Eliashberg theory (on r2SCAN's linear response, with PBEsol's spin-orbit correction) predicts that orthorhombic CsIn₃Pb (space group Cmcm, no. 63) has a γ (r2SCAN, with SOC correction if any) of 3.49 mJ/(mol K²), an anisotropic Eliashberg T_c (r2SCAN, with any spin-orbit correction) of 0.0 K, a dimensionless e-ph coupling constant of 0.35, a superconducting transition temperature from isotropic Eliashberg theory of 0.0 K, an electron–phonon coupling constant times mean square phonon energy (r2SCAN, including any spin–orbit correction) of 24 meV² and an ω_log (r2SCAN, with any SOC correction) of 6.1 meV.
r²SCAN gives trigonal GaSnO₃ (space group P-31m, no. 162) a net magnetic moment μ of 0.00 Bohr magnetons per atom.
HSE predicts that tetragonal VSiO₄ (space group I4₁/amd, no. 141) has a calculated smallest direct band-gap energy E_g,dir of 2.85 eV.
r²SCAN gives the (013) facet of orthorhombic VMoB₂ (space group Amm2, no. 38) a specific surface energy of 3.38 J/m².
HSE06 with independent particles, at long wavelengths predicts that monoclinic Cu₂MgIn₂S₅ (space group Cm, no. 8) has a static-limit birefringence Δn(0) at the HSE06 independent-particle level of 0.045 and a static refractive index (HSE06, independent-particle approximation) of 2.36.
HSE predicts that tetragonal RbNaTa₂O₆ (space group P4/mmm, no. 123) has a calculated smallest direct band-gap energy E_g,dir of 3.78 eV.
Boltzmann equation in the hybrid HSE06 predicts that wurtsalt ZnZrN₂ has a coherence fraction κ_C/κ_L at 300 K (HSE06, BTE) of 2.48 %, a ratio of κ_L along the most conductive direction to that along the least conductive at 300 K (Boltzmann transport, HSE06) of 1.07, a lattice thermal conductivity along the least conductive direction at 300 K (BTE, HSE06) of 8.87 W/m·K, a phonon ⟨Γ/ω⟩ at 300 K (HSE06, BTE) of 2.99 % and an orientation-averaged phonon thermal conductivity at 300 K calculated with the HSE06 hybrid functional of 9.27 W/m·K.
r2SCAN+rVV10 predicts that tetragonal BaSrZr₂O₆ (space group I4mm, no. 107) has a calculated band gap of 3.82 eV.
PBEsol, harmonic gives orthorhombic BaMgTe₂ (space group Pnma, no. 62) (element: Te) a single-axis r.m.s. vibration amplitude of tellurium at 298 K calculated with the PBEsol functional of 0.119 angstrom.
r²SCAN gives Co3Ga (space group P63/mmc) a net magnetic moment μ of 1.26 Bohr magnetons per atom.
r²SCAN predicts that Ba6SnNb4O18 (space group R-3m) has a mass per unit volume of 6.39 g/cm^3, a decomposition energy (negative if stable) of -5 meV/atom and a cohesion energy of 6.27 eV atom⁻¹.
Boltzmann equation in the hybrid HSE06 gives orthorhombic CaRh₂O₄ (space group Pnma, no. 62) a coherence fraction κ_C/κ_L at 300 K (HSE06, BTE) of 2.01 %, a ratio of κ_L along the most conductive direction to that along the least conductive at 300 K (Boltzmann transport, HSE06) of 3.92, a lattice thermal conductivity along the least conductive direction at 300 K (BTE, HSE06) of 10.35 W/m·K, a phonon ⟨Γ/ω⟩ at 300 K (HSE06, BTE) of 0.76 % and an orientation-averaged phonon thermal conductivity at 300 K calculated with the HSE06 hybrid functional of 21.6 W/m·K.
r²SCAN predicts that the (211) facet of Cu3Au-type HfIr₃ has a WF of 4.55 eV.
r²SCAN gives the (110) facet of tetragonal SrAuIn₃ (space group I4mm, no. 107) a WF of 3.62 eV.
r²SCAN gives the (112) facet of orthorhombic ZrTi₂Ni (space group Cmcm, no. 63) (no spin) a WF of 3.97 eV.
HSE gives MgHg4Te5 (space group I-4m2) a calculated smallest direct band-gap energy E_g,dir of 0.49 eV and a calculated band gap in the presence of spin-orbit coupling of 0.20 eV.
HSE gives Sc2GeTe4 (space group C2/m) a net magnetic moment μ of 0.00 Bohr magnetons per atom.
r²SCAN predicts that rhombohedral HgInPSe (space group R3m, no. 160) has a V/N of 27.4 Å³/atom.
r2SCAN+rVV10 predicts that the (11-21) facet of hexagonal Zr₆CuBi₂ (space group P-62m, no. 189) has a specific surface energy of 1.74 J/m².
MPB, on r2SCAN with the gap of HSE06 gives KBa4Sb3O (space group I4/mcm) a shortest wavelength with anomalous dispersion in a waveguide of 1015 nm.
r²SCAN gives tetragonal Ti₂TcIn (space group P4/mmm, no. 123) a V/N of 16.8 Å³/atom.
r²SCAN predicts that A15 Ti3Hg (space group Pm-3n) has a transport spin polarisation P_t (negative for minority spin) of 0.00 %, a lowest intraband plasma frequency over all polarization directions of 2.27 eV, a maximum directional plasma frequency ω_p,max of 2.27 eV, a ρ_0λ of 19.7 10⁻¹⁶ Ω m², a (ρλ)_min (best transport axis) of 19.7 10⁻¹⁶ Ω m² and a ρλ along the worst axis of 19.7 10⁻¹⁶ Ω m².
r²SCAN gives cubic barium yttrium tantalate a net magnetic moment μ of 0.00 Bohr magnetons per atom.
r2SCAN+rVV10 predicts that monoclinic AgI₂ (space group C2/m, no. 12) has a shear modulus of elasticity of 8 GPa and a Young's modulus E of 22 GPa.
AMSET without the carriers' screening of phonons (r2SCAN's bands fitted to HSE06's, with spin-orbit coupling) gives monoclinic CdBe₂Se₃ (space group Cc, no. 9) a relative contribution of polar optical phonons to hole scattering in the pure crystal at 900 K of 97 %, a thermoelectric power factor (PF) anisotropy ratio, best/worst axis, with hole doping optimized for the best axis (AMSET, T = 900 K) of 1.6, a maximum p-type power factor along the best axis at 900 K from AMSET of 11.1 μW/(cm K²), an electrical conductivity σ computed with AMSET for 10¹⁹ cm⁻³ hole doping at 900 K of 10 S/cm and an AMSET-calculated mobility at 900 K for a hole concentration of 10¹⁹ cm⁻³ of 6 cm² V⁻¹ s⁻¹.
r2SCAN with the coupling to phonons gives tetragonal Zr₂As₃Se (space group P4mm, no. 99) a γ (r2SCAN, with SOC correction if any) of 3.62 mJ/(mol K²).
DD-r2SCANH with spin-orbit coupling predicts that tetragonal CuGaI₄ (space group P-42c, no. 112) has a DD-r²SCANH E_g(min. direct) − E_g(fundamental) of 0.00 eV.
vdW-DF-cx gives tetragonal hafnium diantimonide (space group P4/nmm, no. 129) a V/N of 23.7 Å³/atom. Measurements on HfSb2 (Pnnm) find a volume of 24.00 Å³/atom (diffraction).
r²SCAN gives Y2IrGa3 (space group Cm) a K_0 of 97 GPa.
r²SCAN gives the (112) surface of BaGa2B2O7 (space group Cmcm) a specific surface energy of 0.99 J/m².
GGA-PBEsol gives rhombohedral Mg₃In₂S₆ (space group R3, no. 146) a K_0 of 34 GPa.
GGA-PBEsol gives tetragonal TbCuAs₂ (space group P4/nmm, no. 129) a mass per unit volume of 8.53 g/cm^3, a decomposition energy (negative if stable) of -50 meV/atom and a D(E_F) of 0.22 per eV per atom.